First-principles data

r2SCAN shifted to the HSE06 gap predicts that Ruddlesden–Popper antiperovskite Li7O2Br3 has a direct absorption onset at α = 1 μm⁻¹ of 6.23 eV, a computed absorption onset energy minus bandgap of 0.29 eV, a direct absorption onset at α = 10 μm⁻¹ of 6.39 eV, an α at 589 nm (direct transitions only) of 0.00 per μm and a theoretical maximum power conversion efficiency of a 0.5 μm thick solar cell from direct absorption of 0.0 %.
r²SCAN predicts that La3NiPd2 (space group P2_1/m) has a CIE L* of 78, a CIELAB a* (+ red, − green) of 2, a CIE b* of 6 and a chroma (C*ab) of 6.
r²SCAN gives GdCo2Si2 (space group I4/mmm) a 3p orbital population per Si atom (occupied states) of 2.9 and an occupied Si 3p band center relative to the Fermi level of -3.67 eV.
r²SCAN predicts that DyCu4Au (space group F-43m) has a shear modulus G of 44.9 GPa, a Young's modulus of 121 GPa, a Poisson's coefficient ν of 0.35, a crystallographic density Dx of 11.6 g/cm3, a bulk modulus −V(∂P/∂V) of 134 GPa and a universal anisotropy factor AU of 0.02.
In the lab, La4Sb3 (I-43d) shows a formation enthalpy of -832.1 kJ/mol (300 K, direct-reaction isoperibol calorimetry). r2SCAN+rVV10 gives anti-Th3P4-type La4Sb3 a formation energy of -1.34 eV/atom.
r²SCAN gives Ca2ScSbO6 (space group C2/m) an electric field gradient Vzz at Ca of -2.74 ×10²¹ V/m², a Ca quadrupolar asymmetry parameter ηQ of 0.47, a Ca quadrupolar coupling constant CQ (absolute value) of 2.70 MHz, a position of the highest-frequency peak in the calcium NQR spectrum of 0.565 MHz, an electric field gradient Vzz at Sc of -0.97 ×10²¹ V/m² and a Sc quadrupolar asymmetry parameter ηQ of 0.47.
r²SCAN predicts that SrMgCu2Zn (space group Imm2) has a ħω_p (intraband, unscreened) of 5.60 eV, a lowest principal unscreened plasma frequency of 5.54 eV, a lowest plasmon energy ħω_pl of 10.76 eV, a −ε1/ε2 at 633 nm of 1.4, a solar absorptance of an opaque sample of 24 % and a luminous transmittance T_lum for a 10 nm thin film of 40 %.
r²SCAN gives Cs2RbCmF6 (space group Fm-3m) a density of states effective mass for electrons of 0.30 m₀, an effective density of states in the conduction band at 300 K of 4.2e+18 per cm³, an energy difference from the first conduction band to the next with the same spin of 1.49 eV, a separation between the spin-up and spin-down conduction band minima of 0.11 eV, a hole effective mass of 29 m₀ and a hole density-of-states effective mass of 35 m₀.
r²SCAN predicts that Zr4Ag3Au (space group P4mm) has an average volume of zirconium atoms by Bader partitioning of 18.4 Å³, an average volume of silver atoms by Bader partitioning of 20.7 Å³ and an average volume of gold atoms by Bader partitioning of 24.0 Å³.
HSE gives PtS4F (space group P-1) a computed VBM–CBM gap of 2.63 eV.
r²SCAN gives Sc4As2PS (space group P2/m) a shortest Sc–P distance of 2.65 Å, a shortest Sc–S distance of 2.68 Å and a shortest Sc–As distance of 2.69 Å.
r²SCAN gives ZrTiGa (space group P4/nmm) a compression modulus of 119 GPa.
r2SCAN+rVV10 predicts that Na3BiO(OH)4·2H2O (space group P-1) has a hole mass 2° off the a-axis of 4.9 m₀, a hole mass 3° off the (010) normal of 26 m₀ and a mh* (⊥ ab plane) of 46 m₀.
HSE predicts that K2CrOF5 (space group Cmcm) has a computed VBM–CBM gap of 4.16 eV.
r²SCAN gives ScWRu2 (space group P4/mmm) an electric field gradient Vzz at Sc of 0.02 ×10²¹ V/m², an electric field gradient Vzz at W of 0.70 ×10²¹ V/m², a W quadrupolar asymmetry parameter ηQ of 0.00, an electric field gradient Vzz at Ru of 4.16 ×10²¹ V/m², a Ru quadrupolar asymmetry parameter ηQ of 0.00 and a Ru quadrupolar coupling constant CQ (absolute value) of 46.2 MHz.
r²SCAN gives Na2LiZnCl5 (space group Cmc2_1) a valence-band separation Ev1 − Ev2 of 0.00 eV.
r2SCAN+rVV10 predicts that BaAg2S2 (space group I4_1/amd) has a linear pressure coefficient of Eg of -39.8 meV/GPa, a computed bandgap volume deformation potential αV of 1.57 eV, a computed direct band gap deformation potential ∂Eg,dir/∂ln V of 1.32 eV and a bulk modulus −V(∂P/∂V) of 39.4 GPa.
r²SCAN predicts that Ba8CaAu4 (space group C2/m) has a shortest Ba–Au distance of 3.26 Å and a shortest Ba–Ca distance of 4.61 Å.
r2SCAN+rVV10 predicts that C17H8AgF3N2O3S (space group P-1) has an average Bader charge of F of -0.68 e.
r²SCAN gives LaPtIn2 (space group Cmcm) a formation energy of -0.90 eV/atom.
r²SCAN predicts that Nb6MoRh (space group I4/mmm) has a maximum ρλ over the transport axes of 15.8 ×10⁻¹⁶ Ω m².
r2SCAN+rVV10 gives KYSe2 (space group R-3m) a computed VBM–CBM gap of 2.28 eV.
r²SCAN gives ScNi2B2 (space group I4/mmm) a real part ε1 of the complex permittivity for 633 nm light of -8.8 and an ε″(633 nm) of 15.
r²SCAN predicts that Sc6AsS4 (space group Cmcm) has an orbital-resolved DOS at EF for Sc 3d (eV⁻¹ per Sc atom) of 0.98, an orbital-resolved DOS at EF for As 4s (eV⁻¹ per As atom) of 0.008, an orbital-resolved DOS at EF for As 4p (eV⁻¹ per As atom) of 0.054 and an orbital-resolved DOS at EF for S 3p (eV⁻¹ per S atom) of 0.069.